First-principles data

Formula; Space group; experimental value; Theory; Remark; ΔE_f [eV per atom]
YGG (Y3Ga5O12); -; -; r2SCAN0; -; -2.88
NdScO3; Pnma; -; HSEsol; -; -3.73
LiCu3TiS4; P-43m; -; GGA-PBE; -; -0.85
delafossite PdCrO2; -; -; GGA-PBE; -; -1.37
Bi4GeTe7; P-3m1; formation enthalpy -191 kJ/mol, or -0.165 eV/atom (quantitative DTA); revPBE; it relaxed far from the starting structure; -0.23
DyCuGe; P63mc; -; r2SCANh; -; -0.80
alpha-ZrPt; -; formation enthalpy -190 kJ/mol; MACE-MPA-0 (a learned potential that was trained on PBE), at its own relaxed structure and not DFT's; -; -1.08
rock-salt TaC; -; formation enthalpy -144.1 kJ/mol (compiled thermochemical value); PBE0; -; -0.71